DFT results

| Crystal | Symmetry | Theory | Volume [Å³/atom] | expt. |
|---|---|---|---|---|
| rock-salt SnTe | Fm-3m | rev-vdW-DF2 | 33.8 | volume = 31.45 Å³/atom (diffraction) |